DFT-PBEsol predicts that hexagonal diamond Si (P63/mmc) (remark: doubtful) has a static dielectric constant of 13.4. In experiments on Si (phase not stated), the static permittivity is 12 (77 K).
PET-OMat-S (machine-learned potential) predicts that Al2Cu (P-3m1, trigonal) (under biaxial strain of -2% in the (0001) plane) has an energy relative to the unstrained cell of 5.927 meV/atom and a mean in-plane stress, positive in tension of -3.039 GPa.
HSEsol predicts that Sr2SnTiO6 (Pmm2, orthorhombic) has a computed smallest direct gap of 4.383 eV.
HSE06@PBE predicts that Ge2SiN4 (Imma, orthorhombic) (relaxed from Imma structure 1) has a computed smallest direct gap of 3.595 eV.
PBE0@PBE predicts that SnSi2 (C2/m) has a computed smallest direct gap of 1.744 eV.
PET-MAD-S 1.6+D3(BJ) (machine-learned potential) gives AlGaAs2 (P1, triclinic) a volume of 22.5 Å³ per atom.
HSEsol predicts that Ba3SiSe (P3m1) (on the lattice of Sr3SiSe) has a computed band gap of 0.71 eV.
r2SCAN+rVV10 predicts that ZrC (Fm-3m) (on the lattice of TaC) has a Poisson's ratio (Hill average) of 0.261, a longitudinal speed of sound in a polycrystal of 9.771 km/s, a transverse speed of sound in a polycrystal of 5.561 km/s and an elastic Debye temperature of 824.8 K. Experimentally, unstrained ZrC (NaCl type, Fm-3m) has a Debye temperature of 649 K (calorimetric). Experimentally, unstrained ZrC (cubic, Fm-3m) has a Poisson's ratio of 0.19.
PET-OMat-S+D3(BJ) (machine-learned potential) gives Bi3SbSeTe5 (Cm, monoclinic) (under biaxial strain of -1% in the (100) plane) an energy relative to the unstrained cell of 1.111 meV/atom and a mean in-plane stress, positive in tension of -0.521 GPa.
DFT (LDA) gives 2H β-GaSe a volume of 23.6 Å³ per atom. In the lab, it shows a volume of 24.24 Å³/atom (diffraction).
DFT (LDA) gives Al2B2N3P (Pmm2, orthorhombic) (remark: doubtful: it includes the strain energy of another functional's geometry) a formation energy of -0.35 eV per atom.
PBE+D3(BJ) gives WMoS4 (P-6m2, hexagonal) (at 6 GPa) (remark: without LO-TO splitting) a highest zone-center phonon frequency of 481 cm⁻¹.
DFT-PBE gives Rb3TiF7 (P4/mbm, tetragonal) (under biaxial strain of +0.5% in the (001) plane) a volume of 19.0 Å³ per atom. Measurements on unstrained Rb3TiF7 (P4/mbm) find a volume of 18.28 Å³/atom (diffraction).
AM05 predicts that CaIn2Si2 (P4mm) (+1% biaxial strain in the (001) plane) has an energy relative to the unstrained cell of 1.667 meV/atom and a mean in-plane stress, positive in tension of 0.933 GPa.
PET-OMat-S (machine-learned potential) gives TiWRuPt (P4mm, tetragonal) a lowest optical phonon at the zone centre (negative if imaginary) of 93.65 cm⁻¹.
DFT-PBEsol gives Sr2N (R-3m, rhombohedral) (under uniaxial strain of +1.6% in the [0001] direction) a mean transverse strain of -0.063 %.
PET-OMat-S (machine-learned potential) predicts that Mg4Bi2BrCl (P2/m, monoclinic) (remark: doubtful: the cells may differ in a second way, such as a distortion that only some of them made, so their differences needn't come from the stated change) has a shear modulus (Hill average) of 11.59 GPa and a Young's modulus (Hill average) of 30.52 GPa.
DFT (LDA) predicts that In2GaNAs2 (Imm2, orthorhombic) has a density of states within about 0.2 eV of the Fermi level of 0.105 states/eV per atom.
DFT-PBE predicts that Mn2AlSb (P21) has a volume of 15.2 Å³ per atom.
DFT-PBE gives MnFe2CoPt2 (P2/m, monoclinic) (remark: doubtful) a net magnetic moment of 1.97 μB per atom.
DFT-PBEsol gives ScCu2InS4 (I-4, tetragonal) ((100) biaxial strain, ε∥ = +1.5%, ε⊥ = 0) an energy relative to the unstrained cell of 4.169 meV/atom and a mean in-plane stress, positive in tension of 2.317 GPa.
PET-OMat-S (machine-learned potential) gives AuNiO2 (P-4m2, tetragonal) (uniaxially strained by +3.6% along [110], zero transverse strain) an energy relative to the unstrained cell of 4.503 meV/atom and a uniaxial stress, positive in tension of 3.058 GPa.
DFT-PBE gives WSe3 (P-421m, tetragonal) a hole mass (harmonic mean over directions) of 1.537 m_e.
MACE-MPA-0 (machine-learned potential) gives In5GaSbAs5 (P3m1, trigonal) (remark: without LO-TO splitting) a highest zone-center phonon frequency of 227 cm⁻¹.